Computed values

Formula & Symmetry & System & Theory & Remark & Result & expt. \\
\hline
RbK2PtO4 & I-4m2 & - & MACE-MPA-0 (machine-learned potential) & - & lowest q = 0 optical phonon frequency ν_opt (minus sign if imaginary) 62.67 1/cm & - \\
BCo4U & P6/mmm & point defect Ta_U (18-fold site), substitution level 1/6 & r2SCAN meta-GGA & doubtful & electronic density of states near the Fermi level (within about 0.4 eV) 0.938 states/eV per atom; spin polarization around the Fermi energy -54.05 %; total spin moment m_s of the cell 10.01 Bohr magnetons; maximum site-projected spin moment 2.140 Bohr magnetons & - \\
Pd5Sn & - & (110) film, ~9 Å thick ({111} of the parent cubic lattice), outermost Pd replaced by Ni & HSE06 hybrid DFT & - & electronic density of states near the Fermi level (within about 0.2 eV) 0.321 states/eV per atom; spin polarization around the Fermi energy -6.17 %; maximum site-projected spin moment 1.037 Bohr magnetons & - \\
MgTiZr2 & P4/mmm & - & DFT (PBEsol) & - & volume 20.9 Å3/atom & - \\
ZrSHBr & - & neutral S-on-Br antisite in a sheet, 48-atom cell & HISS & doubtful: the k-mesh, or the interpolation on it, may be too coarse & electron work function 7.74 eV & - \\
InSc & P4/mmm & point defect Zr_Sc, substitution level 1/16 & DFT (PBEsol) & - & electronic density of states near the Fermi level (within about 0.4 eV) 0.870 states/eV per atom & - \\
Br2Mg2Se & C2/m & - & r2SCAN+D3(BJ) & - & volume 24.0 Å3/atom & - \\
NbS6Sn2 & - & sheet & HSEsol+SOC & - & electronic density of states near the Fermi level (within about 0.4 eV) 0.201 states/eV per atom & - \\
BaGaGeH (11-20) & P3m1 & 4.3-Å-thick slab & DFT (PBEsol) & - & calculated E_g (direct) 0.693 eV & - \\
In3Ru & - & (100) film, about 7 Å thick, with gallium in place of the outermost indium & DFT (PBEsol) & - & electronic density of states near the Fermi level (within about 0.2 eV) 0.319 states/eV per atom & - \\
O9Pb3TiZr2 & Amm2 & - & AM05 & - & calculated largest gap near E_F 2.765 eV; calculated energy of the lowest unoccupied state relative to the highest occupied state 2.765 eV & - \\
Ir3Zn7 (010) & C2/m & 7.7-Å-thick slab & optB88-vdW & - & electronic density of states near the Fermi level (within about 0.2 eV) 0.377 states/eV per atom & - \\
beta-ITe & C2/m & point defect V_Te^0 (5-fold site), supercell size: 24 atoms & DD-r2SCANH & - & calculated largest gap near E_F 0.758 eV & undoped ITe (β, C2/m): band gap 0.78 eV (single crystal, thermal gap from conductivity, electrical conductivity vs temperature) \\
C5NbSi3Ta & P3m1 & point defect W_Ta, substitution level 1/4 & DFT-LDA & - & electronic density of states near the Fermi level (within about 0.4 eV) 0.352 states/eV per atom & - \\
Al3CoCu2 (11-20) & P3m1 & 5.4-Å-thick slab & PBEsol+DMFT & - & largest paramagnetic-state d-shell local moment at long times 0.929 Bohr magnetons; largest unscreened (instantaneous) d-shell local moment 1.562 Bohr magnetons; QP mass enhancement 2.037 & - \\
Al4In2N3P3 & P3m1 & point defect Fe_Al (site 4 of 4), substitution level 1/12 & DFT (PBEsol) & doubtful: the moment doesn't fit the electron count, so bands are partly filled on this k-mesh & total spin moment m_s of the cell 3.155 Bohr magnetons; maximum site-projected spin moment 2.264 Bohr magnetons & - \\
Bi2Br9Cs3 perovskite & - & - & B3PW91 & - & calculated largest gap near E_F 3.611 eV; calculated energy of the lowest unoccupied state relative to the highest occupied state 3.611 eV & optical gap 2.84 eV (spectroscopic ellipsometry) \\
KPtO6I & P312 & - & DFT (PBEsol) & - & c33 46.41 GPa; c44 14.66 GPa; Poisson's ratio (Voigt–Reuss–Hill average) 0.295; aggregate compressional wave velocity V_P 4.139 km s⁻¹; isotropic aggregate V_S 2.232 km s⁻¹; elastic-constant Debye temperature T_D 297.1 K & - \\
L12 Al3Zr & Pm-3m & - & r2SCAN+SOC & - & electronic density of states near the Fermi level (within about 0.4 eV) 0.403 states/eV per atom & - \\
EuHg3 & P63/mmc & - & PET-OMat-S (machine-learned potential) & not the ground state & bulk elastic modulus 34 GPa & - \\
Ta2Si3Ge & Amm2 & - & HSE06 hybrid DFT & - & electronic density of states near the Fermi level (within about 0.4 eV) 0.235 states/eV per atom; highest phonon frequency at q = 0 for the cell used in the calculation 344.6 1/cm; ΔE_mix vs. I4/mmm TaGe2 and I4/mmm TaSi2 14.45 meV per atom & - \\
C2La2O & - & (010) film, thickness t ≈ 9 Å (ordered-cell indices), B substitution at the outermost C sites & r2SCAN meta-GGA & - & electronic density of states near the Fermi level (within about 0.2 eV) 0.295 states/eV per atom & - \\
C5Ge2Si5 & P3m1 & point defect Si_i^0, 48-atom cell, μ_i = μ_i(pure element) & DFT (PBEsol) & doubtful & energy of formation 1.14 eV & - \\
Mn5MoV4 (110) & P4/mmm & 4.0-Å-thick slab & r2SCAN meta-GGA & - & γ_surf 3.18 J m-2 & - \\
HfZrGe2 & Pmc21 & Ga substituting for Ge (next to 2 Ge, 4 Hf and 3 Zr), 1 in 16 & DFT (PBEsol) & - & electronic density of states near the Fermi level (within about 0.4 eV) 0.316 states/eV per atom & - \\
Ba3O9SrTa2 & P63/m & point defect Sr_Ta^0, supercell size: 30 atoms & HSEsol & doubtful: the cell, or its vacuum, may be too small for this result & calculated largest gap near E_F 2.376 eV; calculated energy of the lowest unoccupied state relative to the highest occupied state 1.515 eV & - \\
CuScSe2 & C2/m & - & HSE06 hybrid DFT & - & minimum interatomic distance 2.439 Å & - \\
Al2NbNiRu2 (010) & Amm2 & 4.2-Å-thick slab & r2SCAN meta-GGA & - & γ_surf 2.21 J m-2 & - \\
Co2Sb2Sr (101) & I4/mmm & 4.0-Å-thick slab & HSE06 hybrid DFT & doubtful: it includes the strain energy of another functional's geometry & γ_surf 0.45 J m-2 & - \\
CoInLa2 & Cmcm & - & r2SCAN meta-GGA & - & heat of formation -0.29 eV per atom & - \\
Al3Cu4Ir3 (100) & P2/m & 11.3-Å-thick slab & PET-OMat-S (machine-learned potential) & - & γ_surf 1.73 J m-2 & - \\
F5MnSc & C2/c & point defect V_F^0 (site 1 of 3), supercell size: 28 atoms & optPBE-vdW & - & total spin moment m_s of the cell 19 Bohr magnetons; maximum site-projected spin moment 4.559 Bohr magnetons & - \\